{"formula": "Se", "sg": "P3121", "case": "As substitutional (As_Se), 1 in 27", "xc": "SevenNet-0+D3(BJ) (machine-learned potential)", "substitution energy [eV]": 0.23}
{"formula": "AlZnScO4", "sg": "Imma", "case": "neutral Al antisite on the Sc site (Al_Sc), 28-atom cell", "xc": "LDA", "average outward movement of the atoms coordinating the defect site [Å]": -0.133, "maximum host-atom displacement Δr_max [Å]": 0.147}
{"formula": "(11-20)-oriented ordered Mg0.5Hg0.5S surface", "sg": "R3m", "case": "6.2 Å film", "xc": "PET-OMat-S (machine-learned potential)", "γ_surf [J/m2]": 0.38}
{"formula": "TaSi2", "case": "(001)-oriented film, about 8 Å thick, with Al for the outermost Si", "xc": "r²SCAN+D3(BJ)", "average DOS within approximately ±0.2 eV of the Fermi level [states/eV per atom]": 0.232}
{"formula": "(010)-oriented Ru4HfSrSi4 surface", "sg": "C2/m", "case": "8.3 Å film", "xc": "optB88-vdW", "average DOS within approximately ±0.2 eV of the Fermi level [states/eV per atom]": 0.697}
{"formula": "(11-20)-oriented GaAgSeTe surface", "sg": "P3m1", "case": "7.7 Å film", "xc": "PBE+D3(BJ)", "remark": "doubtful: it includes the strain energy of another functional's geometry", "γ_surf [J/m2]": 0.02}
{"formula": "LaCuOSe", "sg": "P4/nmm", "experiment": "band gap = 2.8 eV (ZrCuSiAs type)", "xc": "HSE", "computed band-gap energy [eV]": 2.77}
{"formula": "SnHfCa2O6", "sg": "P21/c", "xc": "SevenNet-l3i5+D3(BJ) (machine-learned potential)", "bulk elastic modulus [GPa]": 161}
{"formula": "alpha-GaLiO2", "experiment": "GaLiO2 (orthorhombic, Pna21): band gap = 5.6 eV", "xc": "HSE", "computed largest gap near E_F [eV]": 6.208, "computed HOMO-LUMO gap [eV]": 6.208}
{"formula": "GaAlIn2Te4", "sg": "P3m1", "xc": "PBE+D3(BJ)", "bulk elastic modulus [GPa]": 25}
{"formula": "Ga5N2P2As", "sg": "R3m", "case": "(11-20) surface, 7.2 Å film", "xc": "LDA", "average nearest-neighbor distance [Å]": 2.067, "film thickness measured between the outermost atomic centers [Å]": 6.573, "smallest interatomic separation [Å]": 1.853}
{"formula": "PtSe2", "case": "Sb dopant on a Se site (Sb_Se) in a sheet, 12.5% Sb", "xc": "GGA-PBE", "average DOS within approximately ±0.4 eV of the Fermi level [states/eV per atom]": 0.410}
{"formula": "Sn2CoMnO6", "sg": "R3", "xc": "GGA-PBEsol", "remark": "not the ground state", "maximum atom-resolved spin moment [μB]": 4.312, "mixing enthalpy with respect to R32 CoSnO3 and R32 MnSnO3 [meV/atom]": 6.529}
{"formula": "BN", "sg": "P-6m2", "case": "2D form, 4 layers", "experiment": "BN (P-6m2): optical gap = 6.15 eV (nanostructure, 1 layer, 4 K, deep-UV reflectance contrast)", "xc": "LDA", "computed band-gap energy [eV]": 4.17}
{"formula": "Al2GaCa3Sb", "sg": "Imm2", "xc": "GGA-PBE", "average DOS within approximately ±0.2 eV of the Fermi level [states/eV per atom]": 0.370, "modulus of rigidity (Hill average) [GPa]": 26.94, "isotropic Young's modulus in the Voigt–Reuss–Hill (VRH) scheme [GPa]": 66.28, "ν_VRH": 0.230, "isotropic aggregate V_P [km/s]": 4.892, "aggregate shear-wave velocity V_S [km/s]": 2.896}
{"formula": "(110)-oriented monoclinic In2Ge2O7 surface", "case": "10.5 Å film", "xc": "GGA-PBEsol", "average nearest-neighbor distance [Å]": 1.842, "film thickness measured between the outermost atomic centers [Å]": 9.808, "smallest interatomic separation [Å]": 1.764}